{"compound": "Ag", "space_group": "Fm-3m", "method": "BLYP", "calculated band gap [eV]": 0.0, "experimental value": "band gap 0 eV (a metal, no gap)"}
{"compound": "Hf₃SiO₈", "space_group": "No. 65", "method": "PBE0@PBE", "calculated band gap [eV]": 5.4}
{"compound": "TiSSe", "space_group": "No. 156", "system": "freestanding sheet, layer count 1", "method": "PBE+D3(BJ)", "calculated band gap [eV]": 0.0}
{"compound": "Al₂O₃ (aluminum(III) oxide)", "system": "(0001) thin film, ≈11-Å-thick layer", "method": "HSE06@PBE", "calculated band gap [eV]": 6.6}
{"compound": "(010) GaAlNP surface", "space_group": "No. 8", "system": "film thickness 3.5 Å", "method": "HSE06@PBE", "calculated band gap [eV]": 3.6}
{"compound": "(010) Cu₂Al₅ surface", "space_group": "No. 2", "system": "film thickness 11.3 Å", "method": "WC", "calculated band gap [eV]": 0.0}
{"compound": "ScInO₃", "space_group": "No. 155", "method": "DFT (PBEsol)", "calculated band gap [eV]": 2.7}
{"compound": "(0001) hexagonal lanthanum sesquioxide surface", "space_group": "No. 164", "system": "film thickness 18.1 Å", "method": "PW91", "calculated band gap [eV]": 4.0, "experimental value": "bulk La2O3 (P-3m1): band gap 6.0 eV"}